Calculated properties

| Crystal | Symmetry | Method | Remark | Calculated electronic band gap [eV] | experiment |
|---|---|---|---|---|---|
| Ti3W2O12 | Pbcn | DFT-HSE06 | - | 3.73 | - |
| GaIn2BiS6 | P2_1/m | DFT-HSE06 | - | 2.72 | - |
| PrNHCl | P6_3mc | DFT-HSE06 | 4f levels left out | 4.81 | - |
| scheelite-type MoBaO4 | I4_1/a | DFT-HSE06 | - | 5.73 | optical gap 4.5 eV (scheelite, powder, ball-milled 5 h at 500 rpm, crystallite size 24 nm, UV-Vis absorption) |
| InS | I4/mmm | DFT-HSE06 | - | 0.63 | InS (orthorhombic, Pnnm): band gap 2.07 eV (4.2 K) |
| Ga2TeSe | P-6m2 | G0W0 with spin-orbit coupling | - | 1.13 | GaTe0.5Se0.5 (alloy, monoclinic, C2/m): band gap 1.8 eV (nanostructure, photoluminescence) |
| Y6Sr2BaO12 | P-6 | DD-RSH-CAM with spin-orbit coupling | - | 5.74 | - |
| In2GeS | I-42d | r2SCAN+rVV10 | - | 0.38 | - |
| In2Zn5Te8 | I-4m2 | r2SCAN+rVV10 | - | 1.11 | - |
| Bi3YS6 | R-3 | r2SCAN+rVV10 | - | 1.94 | - |
| Pb3NiHo5 | P6_3/mcm | DFT-PBEsol | 4f levels left out | 0.00 | - |
| CsTe2O6 | R-3m | DFT-HSE06 | - | 1.53 | band gap 1.36 eV (powder, diffuse reflectance) |